1. CrRuTe3 [Pmn21]: r2SCAN+rVV10 (remark: the magnetic order is undecided) net moment 0.78 μB per atom
2. cubic silicon dioxide (SiO2) [Ia-3]: evGW0 from r2SCAN least direct gap by evGW0 10.36 eV [expt.: SiO2 (P42/mnm): optical gap = 8.75 eV (single crystal, 290 K, optical absorption threshold)]
3. ZnGaSe2 [Cmc21], no spin: r2SCAN+rVV10 energy of formation -0.72 eV per atom
4. orthorhombic RbGdCdSe3 [Cmcm]: r2SCAN+rVV10 shear modulus 16 GPa, Young's modulus 41 GPa